{"formula": "Li₃ScTi₄Co₂Ni₃Ge₅", "sg": "C2", "xc": "r2SCAN+rVV10", "ρ [g/cc]": 6.37, "decomposition energy (negative if stable) [meV atom⁻¹]": 17, "atomization energy per atom [eV atom⁻¹]": 4.72}
{"formula": "Li₃SnTe", "sg": "P4/nmm", "case": "wavelength: 555, thickness: 200", "xc": "GGA-PBEsol", "CIELAB yellow-blue coordinate b*": 12, "chroma C*": 19, "solar absorptance of a flat surface [%]": 50, "T_vis (daylight, 200 nm thick film) [%]": 1, "spectral bandwidth of optical hyperbolicity [eV]": 0.94, "reflectivity difference ΔR between polarisations at λ = 555 nm [points]": 1}
{"formula": "Fe₂Rh", "sg": "I4/mmm", "case": "(211) slab", "xc": "r²SCAN", "surface formation energy [J m⁻²]": 2.59}
{"formula": "RbAuO2", "sg": "Pmmm", "xc": "r²SCAN", "K0 [GPa]": 53}
{"formula": "As₂TeSe₂", "sg": "C2/m", "xc": "HSE06, with r2SCAN's spin-orbit correction", "calculated photodiode band gap [eV]": 0.93}
{"formula": "V₂MnFe₅", "sg": "P4/mmm", "xc": "r²SCAN", "formation enthalpy [eV atom⁻¹]": -0.07}
{"formula": "Mo₂Tc", "sg": "P-3m1", "xc": "GGA-PBEsol", "logarithmic average phonon frequency ω_log [meV]": 16.1, "intrinsic London penetration depth [nm]": 42, "ξ_clean [nm]": 10, "spread of SC gap Δ(k) over the FS [%]": 28, "λ × mean-squared phonon energy [meV²]": 506}
{"formula": "Na2BaS2", "sg": "P-3m1", "xc": "HSE", "calculated E_gap [eV]": 4.00}
{"formula": "SnGeO₃", "sg": "R-3", "xc": "r2SCAN+rVV10", "formation enthalpy [eV atom⁻¹]": -1.72}
{"formula": "Ta₅As₄", "sg": "I4/m", "xc": "r²SCAN", "K0 [GPa]": 138}
{"formula": "Sc3ZrN4", "sg": "I4/mmm", "xc": "r²SCAN", "300 K resistivity of 8-nm-wide square nanowires from r2SCAN, corrected for spin-orbit interaction where applicable [uOhm cm]": 24.7, "Drude relaxation time at room temperature (r2SCAN, with any spin-orbit correction) [fs]": 17.4, "phonon contribution to the electrical resistivity at 77 K (Ziman formula) [uOhm cm]": 0.37, "r2SCAN plasma energy including any spin-orbit correction [eV]": 5.06, "relative increase in electron-phonon resistivity with temperature at room temperature in r²SCAN (spin-orbit correction included, if any) [% per K]": 0.528, "resistivity along the most resistive direction divided by that along the least resistive (r²SCAN, any spin-orbit correction included)": 1.06}
{"formula": "TlYSe₄", "sg": "I4/mcm", "xc": "r2SCAN+rVV10", "K0 [GPa]": 46}
{"formula": "AlTaN₂", "sg": "P6₃/mmc", "xc": "HSE", "calculated E_gap [eV]": 1.63}
{"formula": "Ni3Ga2Al", "sg": "P-6m2", "xc": "r²SCAN", "volume [Å³/atom]": 13.8}
{"formula": "ZnGa₂SiSb₄", "sg": "Pmn2₁", "xc": "HSE06+D3", "calculated E_gap [eV]": 0.94}
{"formula": "SrCa₂O₃", "sg": "P-3m1", "xc": "an optimally tuned hybrid with spin-orbit coupling", "calculated E_gap [eV]": 5.99}
{"formula": "CsIr₃Te₈", "sg": "Cm", "case": "nonmagnetic calculation", "xc": "r²SCAN", "formation enthalpy [eV atom⁻¹]": -0.38}
{"formula": "Hf2V2O9", "sg": "Cmce", "case": "temperature: 300", "xc": "r2SCAN+U", "lattice thermal conductivity along the c axis at room temperature (BTE, r2SCAN+U) [W/mK]": 2.92}
{"formula": "cubic perovskite barium ruthenate", "sg": "Pm-3m", "case": "(310) slab", "xc": "r²SCAN", "work function Φ [eV]": 3.64}
{"formula": "Ca₃Al₂Sb₄", "sg": "Pnnm", "xc": "Meep, on r2SCAN with the gap of HSE06", "extinction ratio of the wire-grid polariser at a wavelength of 365 nm [dB]": 61.0, "wire-grid polarizer transmittance at 365 nm [%]": 58}
{"formula": "cubic BAs", "sg": "F-43m", "xc": "DD-RSH-CAM with spin-orbit coupling", "calculated E_gap [eV]": 1.72, "lab value": "band gap 1.82 eV (cubic (zinc blende), single crystal, 300 K, UV-visible absorption)"}
{"formula": "RbAgCu₂Cl₄", "sg": "I222", "xc": "HSEsol", "formation enthalpy [eV atom⁻¹]": -1.00}
{"formula": "Pt₃Te₂₆", "sg": "C2/m", "xc": "r2SCAN+rVV10", "total magnetic moment per atom [μB per atom]": 0.00}
{"formula": "Hf4Te3Se3S2", "sg": "P3m1", "xc": "r²SCAN", "formation enthalpy [eV atom⁻¹]": -1.41}